Computed values

Compound & Symmetry & Method & Result & lab value \\
\hline
iridium palladium boride IrPdB & Fdd2 & r2SCAN & calculated density 13.83 g/cm³; decomposition energy (negative if stable) -52 meV atom⁻¹; cohesive energy of the solid 6.11 eV/atom; electronic density of states at the Fermi level N(E$_F$) 0.405 per eV per atom & - \\
Ba$_2$ZnSi$_2$O$_7$ & C2/c & r2SCAN & shear modulus 36 GPa; Young's modulus 95 GPa & - \\
ordered AgIn$_{0.5}$Ga$_{0.5}$O$_2$ & P$\bar{3}$m1 & r2SCAN & lattice contribution to the thermal conductivity at room temperature, maximized over direction (Boltzmann equation, r2SCAN functional) 17.65 W/(m K) & - \\
Sr$_2$Ca$_2$Sb$_2$O & I4/mmm & HSE06 & calculated E$_g$^dir 1.54 eV & - \\
spinel MgRh$_2$O$_4$ & - & r²SCAN+U & magnetization M 0.00 μ_B/atom & - \\
Li$_2$CuIn intermetallic & F$\bar{4}$3m & r2SCAN & calculated energy band gap 0.00 eV & - \\
copper vanadium telluride CuV$_2$Te$_4$ & Pm & r2SCAN & volume per atom 25.1 A^3/atom & - \\
HfSiO4 & I41/amd & PBEsol & shear modulus 108 GPa; Young's modulus 280 GPa & Young's modulus = 297 GPa (powder, nanoindentation) \\